Calculated properties

* monoclinic InAgS₂ (space group Cm, #8): PBE calculated minimum direct band gap 2.60 eV [expt.: InAgS2 (chalcopyrite, I-42d): band gap = 1.9 eV]
* monoclinic FeMnSr₂O₆ (space group C2/m, #12): r2SCAN calculated minimum direct band gap 0.76 eV
* orthorhombic AlBaLi₃Te₄ (space group I222, #23): HSEsol calculated minimum direct band gap 2.71 eV, density 4.59 g/cm^3, formation energy with respect to competing phases 52 meV/atom
* orthorhombic CaSrBr₂F₂ (space group Pmma, #51): HSE06 calculated minimum direct band gap 6.24 eV, density 3.98 g/cm^3, formation energy with respect to competing phases 18 meV/atom
* orthorhombic Cd₂K₂BP₃ (space group Cmcm, #63): r2SCAN calculated minimum direct band gap 1.15 eV
* Li2PtO2 (space group Immm): HSE06 calculated minimum direct band gap 3.76 eV
* tetragonal Co₄Li₂O₅ (space group I4̄m2, #119): HSE06 calculated minimum direct band gap 3.08 eV
* monoclinic SnCsBr₂F (space group Cm, #8): HSE06 calculated minimum direct band gap 2.26 eV, density 4.01 g/cm^3, formation energy with respect to competing phases 28 meV/atom
* monoclinic ZrCdRbF₇ (space group P2₁/m, #11): HSE06 calculated minimum direct band gap 7.81 eV
* monoclinic Zr₂TeBr₆ (space group C2/m, #12): HSE06 calculated minimum direct band gap 1.87 eV
* tetragonal PbO (space group P4/nmm, #129): r2SCAN calculated minimum direct band gap 2.53 eV [expt.: smallest direct gap = 2.84 eV (300 K, optical absorption)]
* In2ZrBr6 (space group P4/mnc): PBE calculated minimum direct band gap 2.30 eV
* Se2IBr2Cl (space group R3): HSE06 calculated minimum direct band gap 2.59 eV
* trigonal HfHgF₆ (space group P3̄1c, #163): HSE06 calculated minimum direct band gap 5.89 eV, density 5.60 g/cm^3, formation energy with respect to competing phases 8 meV/atom
* Cs2AlH3 (space group Cmcm): HSEsol calculated minimum direct band gap 1.30 eV, density 3.13 g/cm^3, formation energy with respect to competing phases 35 meV/atom
* rhombohedral AuK₃Se₂ (space group R3̄c, #167): HSE06 calculated minimum direct band gap 3.20 eV